Within B3PW91, CdV2O6 in Amm2 is found to have a calculated smallest direct gap of 3.668 eV.
C16H12N8O2 in P-1, no. 2 was studied in r2SCAN+D3(BJ), where its calculated smallest direct gap equals 2.210 eV.
bromoform (CHBr3) in P6_3, no. 173 (pressurized to 4 GPa) was studied in rVV10, where its calculated smallest direct gap equals 3.084 eV.
Within HSE06+D3, C8H7NSe2 in P21 is found to have a calculated smallest direct gap of 1.989 eV.
Within PBE0-1/3, cotunnite HfO2 in Pnma (+3% biaxial strain in the (001) plane) is found to have a calculated smallest direct gap of 6.549 eV. Experiment gives unstrained HfO2 (phase not stated) a smallest direct gap of 5.9 eV.
Within hybrid DFT (HSE06), B4P3As in P3m1, no. 156 is found to have a calculated smallest direct gap of 3.408 eV.
B3P2As in Pmm2 (at 16 GPa) was studied in evGW@r2SCAN, where its calculated smallest direct gap equals 1.880 eV.
BaIn2Te4 in I422 was studied in hybrid DFT (HSE06), where its calculated smallest direct gap equals 1.982 eV and its hole mass (harmonic mean over directions) equals 0.323 m_e.
CdO (cadmium monoxide) in P6_3mc, no. 186 was studied in hybrid DFT (HSE06), where its calculated smallest direct gap equals 1.036 eV. Experimentally, CdO (rocksalt, Fm-3m) has a smallest direct gap of 2.35 eV (direct optical gap).
Within r2SCAN+D3(BJ), C12H14Ru in P212121 (at 1.5 GPa) is found to have a calculated smallest direct gap of 3.240 eV.
monoclinic ZrO2 in P21/c (+6.75% shear strain between [100] and [010]) was studied in DFT-PBEsol, where its calculated smallest direct gap equals 3.615 eV. Measurements on unstrained ZrO2 (monoclinic, P21/c) find a smallest direct gap of 5.3 eV (electron energy loss spectroscopy).
Within HSE06+D3, ordered HfSnS2.5Se1.5 in Pm, no. 6 is found to have a calculated smallest direct gap of 1.287 eV.
MgCdZnSe3 in P6_3mc, no. 186 was studied in WC, where its calculated smallest direct gap equals 0.927 eV.
Within TM, Hg3PbS2Se2 in Cmm2, no. 35 is found to have a calculated smallest direct gap of 0.840 eV.
Mg3Nb2S8 in C2/m, no. 12 was studied in r2SCAN-L, where its calculated smallest direct gap equals 1.963 eV.
C22H12Se4 in P-1, no. 2 (at the lattice parameters of C22H12S4) was studied in rev-vdW-DF2, where its calculated smallest direct gap equals 1.489 eV.
Within hybrid DFT (HSE06), CaBi2TiO6 in P-6m2 (on the lattice of CaBi2HfO6) is found to have a calculated smallest direct gap of 1.589 eV.
Within hybrid DFT (HSE06), Cs3PO2S2 in Imm2, no. 44 is found to have a calculated smallest direct gap of 4.252 eV.
Within hybrid DFT (HSE06), YCO in C2/m, no. 12 is found to have a calculated smallest direct gap of 4.317 eV.
K2ThCu2S4 in C2/m was studied in hybrid DFT (HSE06), where its calculated smallest direct gap equals 2.104 eV. When it is measured, the band gap is 2.17 eV (optical measurement).
Li10SiP2Se12 in P42mc (+0.5% uniaxial strain along [100]) was studied in HISS, where its calculated smallest direct gap equals 2.989 eV.
FeSi-type ruthenium monosilicide in P2_13, no. 198 (+0.75% isotropic strain within the (111) plane) was studied in HISS, where its calculated smallest direct gap equals 1.091 eV. As measured, unstrained RuSi (P213) has a band gap of 0.31 eV (activated resistivity).
KBaP in F-43m (-1.2% biaxial strain in the (110) plane) was studied in DD-r2SCANH, where its calculated smallest direct gap equals 2.317 eV.
Within hybrid DFT (HSE06), Cu2HgSiO4 in Pmn2_1, no. 31 is found to have a calculated smallest direct gap of 0.230 eV.